First-principles data

With PET-OMAD-S (machine-learned potential), we obtain for cesium triiodide (No. 62) an enthalpy of formation of -1.0 eV atom⁻¹. When CsI3 (Pnma) is measured, the formation enthalpy is -361 kJ/mol (orthorhombic). Calculations on a (100) slab of ordered Sn0.5Si0.5O2 (No. 113) (8.9 Å slab) with DFT-LDA yield a calculated energy gap of 2.0 eV. Calculations on Ag3Cl2Br (No. 71) with GGA-PBE yield a calculated energy gap of 0.8 eV. Calculations on a tin atom occupying a lead lattice site in PbSiGe2 (No. 160) (substitution level 1/7) with DFT-LDA yield a substitutional energy of -0.4 eV. With GGA-PBE, we obtain for the (11-20) surface of wurtzite CdS (P63mc) (4.2 Å film) a surface energy σ of 0.3 J m-2. Calculations on a (0001) slab of α-gallium oxide (11.2 Å slab) with GGA-PBE yield an E_vac − E_CBM of 4.2 eV. In the lab, Ga2O3 (C2/m) shows an electron affinity of 4 eV (approximate). With r²SCAN, we obtain for a neutral Si vacancy in Sn2Ge5Si (R3m) (32-atom cell) a DOS within ~0.4 eV of EF of 0.183 states/eV per atom. With r²SCAN, we obtain for a sheet of ZrTaSnSe4S2 a work function Φ of 5.5 eV. With GGA-PBEsol, we obtain for a (11-20) slab of InGaPSb (No. 156) (6.3 Å slab) a calculated smallest valence-to-conduction band gap at the same k-point of 0.621 eV. Calculations on a (001) slab of Li2AgSn2 (No. 141) (9.9 Å slab) with WC (remark: doubtful: it includes the strain energy of another functional's geometry) yield a surface energy σ of 1.1 J m-2. Calculations on Pb4Te2SSe (No. 47) with WC (remark: doubtful: it includes the strain energy of another functional's geometry) yield an enthalpy of formation of -0.4 eV atom⁻¹. Calculations on an antimony atom occupying a silicon lattice site (site 3 of 3) in Ti3Ta2Si3 (No. 40) (substitution level 1/12) with GGA-PBEsol yield a substitutional energy of 1.5 eV. With PBE+D3(BJ), we obtain for an aluminum atom occupying a silicon lattice site in 3C-silicon carbide (substitution level 1/16) (remark: doubtful: it includes the strain energy of another functional's geometry) a substitutional energy of 1.8 eV. With GGA-PBE, we obtain for a (010) slab of Ge2BiSbTe5 (No. 8) (6.1 Å slab) (remark: doubtful: it includes the strain energy of another functional's geometry) a surface energy σ of 0.1 J m-2. Calculations on a (110) slab of tetragonal silver gallium sulfide (4.0 Å slab) with GGA-PBEsol yield a surface energy σ of 0.4 J m-2. With GGA-PBE, we obtain for a gallium atom occupying a germanium lattice site in Mg2SnGeO6 (No. 146) (substitution level 1/4) (remark: doubtful: it includes the strain energy of another functional's geometry) a substitutional energy of 1.4 eV. Calculations on In substituting for Hg (site 1 of 2) in MgHg4Te5 (F222) (1 in 12) with DFT-LDA (remark: doubtful: it includes the strain energy of another functional's geometry) yield a substitutional energy of 0.2 eV. Calculations on a (110) slab of CsCl-type ruthenium monosilicide (16.5 Å slab) with GGA-PBEsol yield a work function Φ of 5.0 eV. Calculations on a (010) slab of WMn (No. 35) (4.2 Å slab) with GGA-PBEsol yield a work function Φ of 4.8 eV. With GGA-PBE, we obtain for a (110) slab of RbKBrI (No. 123) (7.1 Å slab) an avg. NN distance rNN of 3.482 angstrom, a geometric slab thickness excluding atomic radii of 3.791 angstrom and a shortest interatomic distance d_min of 3.418 angstrom. Calculations on the (110) surface of LaO (Fm-3m) (3.6 Å film) with GGA-PBEsol yield a work function Φ of 3.2 eV. With r²SCANh, we obtain for ordered Na0.5Li0.5Cl (No. 123) (remark: doubtful: it includes the strain energy of another functional's geometry) an excess enthalpy over a mechanical mixture of Fm-3m NaCl and Fm-3m LiCl of 35.06 meV atom⁻¹. With PET-OMat-S (machine-learned potential), we obtain for GeSb2SeTe3 (No. 160) (remark: doubtful: it includes the strain energy of another functional's geometry) an enthalpy of formation of -0.1 eV atom⁻¹. Calculations on a neutral germanium antisite on the selenium site (site 2 of 3) in La3CuGeSe7 (No. 173) (24-atom supercell) with vdW-DF-C09 (remark: doubtful: the moment doesn't fit the electron count, so bands are partly filled on this k-mesh) yield a calculated widest gap in the density of states around EF of 0.236 eV and a calculated HOMO-LUMO energy gap ΔEHL of 0.000 eV. In experiments on undoped La3CuGeSe7 (hexagonal, P63), the band gap is 2.0 eV (approximate value). Calculations on the (100) surface of Si5C3Ge2 (C2) (11.4 Å film) with r²SCAN (remark: doubtful: it includes the strain energy of another functional's geometry) yield a surface energy σ of 1.8 J m-2. With DFT-LDA, we obtain for the (11-20) surface of CV2 (P-3m1) (7.2 Å film) a net spin moment of 0.1 μB/atom. With PBE+D3(BJ), we obtain for MgSn5O6 (No. 25) a B0 of 37 GPa. Calculations on Ge substituting for Al in Au4Al (R-3m) (1 in 7) with PET-MAD-S 1.6 (machine-learned potential) yield a substitutional energy of 1.2 eV. Calculations on a (001) slab of orthorhombic lanthanum scandate (8.5 Å slab) with r²SCAN+D3(BJ)-ATM yield a calculated smallest valence-to-conduction band gap at the same k-point of 4.110 eV. Experimentally, bulk LaScO3 (Pnma) has a band gap of 6.0 eV (onset of optical conductivity). With HSE06@PBE, we obtain for a (110) slab of hafnium silicate (No. 141) (9.4 Å slab) an E_vac − E_CBM of 3.0 eV. With DFT-LDA, we obtain for the (010) surface of ZrTiSi4 (Amm2) (3.6 Å film) a DOS within ~0.2 eV of EF of 0.959 states/eV per atom. Calculations on a (100) slab of K2MgCl4 (No. 139) (7.4 Å slab) with SevenNet-0 (machine-learned potential) yield a surface energy σ of 0.2 J m-2.